Q: What does r2SCAN+rVV10 give for TiTa2Mo (space group F-43m)?
A: The formation enthalpy is 0.01 eV per atom.

Q: What does r2SCAN give for tetragonal ZnInAlSe4 (space group I-4)?
A: The static relative permittivity is 9.3.

Task: estimate the HSEsol result for brownmillerite-type Sr2In2O5.
Answer: calculated minimum direct energy gap 2.32 eV, crystallographic density D_x 5.92 g cm⁻³ and energy above the lowest-energy combination of other phases 43 meV/atom

Q: What does r2SCAN give for monoclinic Ba2Mg3F10 (space group C2/m)?
A: The B_0 is 77 GPa.

Task: estimate the r2SCAN+rVV10 result for tetragonal La5AuTe4 (space group I4/m).
Answer: phonon MFP at 50% of cumulative κ_L at 300 K from the Boltzmann transport equation with r2SCAN 39.9 nm and Γ_4ph/Γ_total of heat-carrying phonons at 300 K (r2SCAN, BTE) 14.3 %

Q: What does Boltzmann equation in r2SCAN+U give for triclinic FeVMoO7 (space group P-1) (remark: without scattering by spins)?
A: The lattice thermal conductivity anisotropy κ_max/κ_min at 300 K (r2SCAN+U, BTE) is 1.70, the κ_lat along the lowest-conductivity axis (T = 300 K, BTE, r²SCAN+U) is 1.17 W/m-K, the directionally averaged κ_L at 300 K (BTE, r2SCAN+U) is 1.54 W/m-K and the orientationally averaged lattice contribution to the thermal conductivity for a crystallite size of 20 nm at 300 K (DFT+U, r2SCAN functional) is 1.31 W/m-K.

Q: What does HSE06 give for chalcopyrite MgSiAs2 (space group I-42d)?
A: The calculated energy gap is 1.78 eV.
Measurements on MgSiAs2 (I-42d) find an optical gap of 1.83 eV (at an unstated temperature).

Task: estimate the r2SCAN result for the (110) surface of cubic Gd2RhIr (space group Fm-3m).
Answer: workfunction 3.52 eV

Task: estimate the HSE06 with spin-orbit coupling where it matters, at 300 K result for orthorhombic Sr2PdO3 (space group Immm).
Answer: hole density-of-states effective mass (HSE06) 6.02 m₀

Q: What does r2SCAN+rVV10 give for rhombohedral Ca3Au4 (space group R-3)?
A: The second-highest principal plasma energy divided by the highest is 0.96, the fraction of incident solar radiation absorbed by a flat surface is 38 %, the visible light transmittance of a film 10 nm thick is 32 %, the localized surface plasmon resonance quality factor −ε_1/ε_2 at 1550 nm is 0.84, the reflectivity R(λ = 1550 nm) is 78 % and the polarised reflectance contrast ΔR at 1550 nm is 13 points.

Q: What does r2SCAN give for cubic ordered Zr0.25Ti0.75N (space group Pm-3m)?
A: The minimum over directions of the phonon-limited resistivity ρ at 300 K (r2SCAN, with SOC correction if any) is 22.44 μΩ cm.

Task: estimate the Boltzmann equation in r2SCAN result for rhombohedral Zn2ScSbO6 (space group R3).
Answer: relative coherence contribution to the lattice thermal conductivity at 300 K (r2SCAN) 9.45 %, anisotropy factor κ_lat(max)/κ_lat(min) at T = 300 K from the BTE with the r2SCAN meta-GGA 1.03, r2SCAN BTE phonon thermal conductivity κ_ph in the direction of poorest heat conduction at 300 K 4.57 W/m-K, r2SCAN average phonon linewidth-to-frequency ratio at 300 K 2.7 % and average lattice thermal conductivity at 300 K from the Boltzmann transport equation with r2SCAN 4.67 W/m-K

Task: estimate the r2SCAN result for the (100) surface of rock-salt YSe (space group Fm-3m).
Answer: workfunction 2.74 eV

Q: What does Boltzmann equation in r2SCAN give for rhombohedral ordered Mg0.5Cd0.5O (space group R-3m)?
A: The relative coherence contribution to the lattice thermal conductivity at 300 K (BTE, r2SCAN) is 3.80 %, the anisotropy factor κ_lat(max)/κ_lat(min) at T = 300 K from the BTE with the r2SCAN meta-GGA is 1.12, the r2SCAN BTE phonon thermal conductivity κ_ph in the direction of poorest heat conduction at 300 K is 8.10 W/m-K, the mean relative phonon linewidth at 300 K (BTE, r2SCAN) is 2.55 % and the average lattice thermal conductivity at 300 K (r2SCAN) is 8.7 W/m-K.

Q: What does r2SCAN+U give for monoclinic Rb17Fe5O16 (space group Cm)?
A: The B_0 is 42 GPa.

Task: estimate the r2SCAN+rVV10 with independent particles and HSE06's gap, at 589 nm result for chalcopyrite CuGaS2 (space group I-42d).
Answer: refractive-index anisotropy Δn at 589 nm (when below the direct energy gap) 0.005 and n at 589 nm (for ħω < direct E_g) 2.80

Q: What does PBE0 give for trigonal LaZrSbO6 (space group P312)?
A: The formation enthalpy is -2.80 eV per atom.

Q: What does HSE06 give for orthorhombic ZnAlON (space group Pmc21)?
A: The atomic volume is 11.1 Å³ per atom.

Q: What does r2SCAN give for CsCl-type RhBe?
A: The minimum over directions of the phonon-limited resistivity ρ at 300 K (r2SCAN, with SOC correction if any) is 6.03 μΩ cm.

Task: estimate the r2SCAN's bands fitted to HSE06's (with spin-orbit coupling) result for rhombohedral In2S3 (space group R-3c).
Answer: E_g used (HSE06+SOC) 1.49 eV

Task: estimate the r2SCAN result for tetragonal TaV2C (space group P4/nmm).
Answer: formation enthalpy -0.42 eV per atom

Q: What does HSE06 give for tetragonal La6Ge3N2 (space group I4/mmm)?
A: The formation enthalpy is -1.07 eV per atom.

Task: estimate the HSE06 result for monoclinic MgZn2Se3 (space group Cc).
Answer: HSE06 Fermi surface complexity factor for electrons 1, HSE06 conduction-band effective mass in the light-mass direction 0.17 m₀, largest principal electron effective mass (HSE06) 0.17 m₀, min[E_CB2(k) − E_CB1(k)] for k near the CBM (HSE06) 1.21 eV, assured electron complexity factor (HSE06) 1 and assured m*_DOS,e (HSE06) 0.16 m₀

Task: estimate the r2SCAN result for Ruddlesden-Popper Sr2MnO4.
Answer: atomic volume 12.8 Å³ per atom
When Sr2MnO4 (I4/mmm) is measured, the volume is 12.80 Å³/atom (diffraction).

Q: What does r2SCAN give for the (001) surface of Cd2SiS4 (space group I-42m)?
A: The γ_surf is 0.47 J m⁻².

Task: estimate the Boltzmann equation in r2SCAN, with Mg's mass set to 112.4 result for tetragonal MgMnTe2 (space group P-4m2) (temperature: 300, mass of: Mg, mass: 112.4).
Answer: mean relative phonon linewidth at 300 K (BTE, r2SCAN, one element's mass changed) 1.19 %, coherence fraction κ_C/(κ_P + κ_C) at 300 K from r2SCAN BTE calculations with one element's mass modified 0.47 %, r2SCAN BTE 4ph share of heat-carrying phonon scattering at T = 300 K with mass substitution on one element 20.3 % and mean free path above which phonons carry half of the heat at 300 K (Boltzmann transport equation, r²SCAN, altered mass for one element) 197.5 nm

Task: estimate the r2SCAN result for trigonal Ba3Nb6Si4O26 (space group P31m) (NM calculation).
Answer: calculated minimum direct energy gap 3.35 eV

Task: estimate the r2SCAN result for orthorhombic AgHg2InS4 (space group Pmn21).
Answer: calculated minimum direct energy gap 0.37 eV

Task: estimate the r2SCAN+rVV10 result for Au3TiTe4 (space group P-43m).
Answer: formation enthalpy -0.30 eV per atom

Task: estimate the r2SCAN result for tetragonal Mn6Ga2C (space group P4/mmm).
Answer: absolute ratio of negative- to positive-Grüneisen mode contributions to thermal expansion at 300 K, calculated with r²SCAN 0.00 % and mean linear thermal expansion coefficient at 300 K within the full quasi-harmonic approximation (r2SCAN) 12.2 10⁻⁶/K

Q: What does r2SCAN give for the (112) surface of tetragonal Pd4Cu3Al2 (space group I4/mmm)?
A: The γ_surf is 1.58 J m⁻².

Task: estimate the r2SCAN+rVV10 result for Rh3Bi2S2 (space group C2/m).
Answer: atomic volume 19.7 Å³ per atom